Simulation summary

Crystal	Symmetry	System	experiment	Method	Remark	Result
Li2NbBiO6	R-3	+1.5% uniaxial strain along [0001], other dimensions held	-	DFT (PBEsol)	-	mean electron mass 0.73 electron masses
AsCd2I	#187	at 2 gigapascals	-	r2SCAN meta-GGA	-	lattice constant a 4.109 Å; lattice constant c 7.206 Å; density 6.725 g/cm³; mean distance to the nearest neighbour 2.884 Å; shortest distance from I to its first shell of neighbours 3.208 Å; longest distance from I to its first shell of neighbours 3.208 Å
F6InSc	#164	at the lattice parameters of YScF6	-	DFT (PBE)	-	mean distance to the nearest neighbour 2.182 Å; mean distance from the In site to its 8 nearest neighbours 2.253 Å
AlB2-type Al2Th	-	[0001] axis strained uniaxially by +2.4%	unstrained Al2Th (AlB2 type, P6/mmm): a = 4.393, c = 4.164 Å (X-ray powder diffraction), density = 6.85 g/cm³ (powder, X-ray density)	r2SCAN meta-GGA	-	lattice constant a 4.377 Å; lattice constant c 4.291 Å; density 6.670 g/cm³; mean distance to the nearest neighbour 2.790 Å; shortest distance from Al to its first shell of neighbours 2.527 Å; longest distance from Al to its first shell of neighbours 2.527 Å
titanium orthosilicate	#31	-	-	r2SCAN meta-GGA	-	density 4.254 g/cm³; mean distance to the nearest neighbour 1.822 Å; lattice constant a 2.813 Å; lattice constant b 8.889 Å; lattice constant c 4.370 Å; mean distance from the Ti site to its 6 nearest neighbours 1.942 Å
ordered Hf0.75Zr0.25S1.5Se0.5	#8	+2.4% biaxial strain parallel to (100), zero out-of-plane strain	-	PBE+D3(BJ)	-	calculated band gap 0.7 eV
Mn2OF5	Pc	-	-	r2SCAN meta-GGA	-	net moment 0.9 μB per atom
CrNb2Se4	#12	[100] axis strained uniaxially by +1%	unstrained CrNb2Se4 (C2/m): volume = 19.17 Å³/atom (diffraction)	r2SCAN meta-GGA	doubtful	volume 19 Å³ per atom